Simulation summary

Compound; Space group; Functional; Remark; Volume [Å^3/atom]; measured
Heusler Ru2HfSn; -; OFR2; -; 16.2; -
rutile TiO2; P42/mnm; r2SCAN; -; 10.4; volume = 10.40 Å³/atom (diffraction)
SrCrO4; P21/c; MS2; -; 14.3; volume = 14.26 Å³/atom (diffraction)
Ba4Ge3S9Cl2; P63; revPBE; -; 30.9; volume = 27.96 Å³/atom (293 K, diffraction)
CsVO3; Pbcm; r2SCAN0; -; 19.2; volume = 19.11 Å³/atom (diffraction)
cubic Rb2TeI6; -; HSE06+D3; -; 40.9; -
LaRu4P12; Im-3; r2SCAN, at 300 K with vibrations; -; 15.7; -
tolbachite (CuCl2); C2/m; revPBE; -; 45.0; volume = 21.92 Å³/atom (diffraction)
FeB-type TiB; -; vdW-DF2; -; 11.0; volume = 10.67 Å³/atom (diffraction)
post-perovskite CaPtO3; -; r2SCAN+D4; -; 11.3; volume = 11.40 Å³/atom (diffraction)
SrMgSnSe4; Fdd2; PBE+D3; -; 28.1; volume = 28.47 Å³/atom (293 K, diffraction)
low-temperature GeS2; Fdd2; HSEsol; it relaxed far from the starting structure; 27.4; volume = 24.82 Å³/atom (diffraction)